Simulation summary

When HoFeO3 (Pnma) is measured, the optical gap is 2.07 eV (taking the gap as direct, at room temperature, from a Tauc plot of absorbance, on a polycrystal).
Q: What does DFT (r2SCAN) give for HoFeO3 [Pnma] (remark: 4f levels left out)?
A: The calculated E_gap is 1.64 eV.

When SnS (phase not stated) is measured, the band gap is 1.1 eV (indirect, bulk).
Task: estimate the hybrid DFT (HSE06) result for TlI-type tin monosulfide.
Answer: calculated E_gap 0.56 eV

Q: What does DD-r²SCANH with spin-orbit coupling give for Rb3SbSe4 [Pnma]?
A: The calculated E_gap is 3.20 eV.

Q: What does DD-r²SCANH give for Si2(CN2)N2 [Aea2]?
A: The calculated E_gap is 7.23 eV.

Q: What does DFT (r2SCAN) give for O20Sn7Ti3 [Amm2, No. 38]?
A: The calculated E_gap is 2.25 eV.

Task: estimate the DFT (r2SCAN) result for CuO8W2Zn [P-1, No. 2].
Answer: calculated E_gap 1.06 eV

Q: What does hybrid DFT (HSE06) give for Ca2ClP [R-3m, No. 166]?
A: The calculated E_gap is 2.22 eV.

Q: What does r²SCANh give for Ag2CdSe4Si [I-42m, No. 121]?
A: The calculated E_gap is 1.37 eV.

Task: estimate the hybrid DFT (HSE06) result for F6NiTi [R-3, No. 148].
Answer: calculated E_gap 5.00 eV

Task: estimate the hybrid DFT (HSE06) result for NiO5RaY2 [Immm, No. 71].
Answer: calculated E_gap 3.92 eV

Q: What does optB86b-vdW give for MoSe8Ta3 [Pm, No. 6]?
A: The calculated E_gap is 0.00 eV.

Q: What does hybrid DFT (HSE06) give for BiP2Se6Tl [P21/c, No. 14]?
A: The calculated E_gap is 1.91 eV.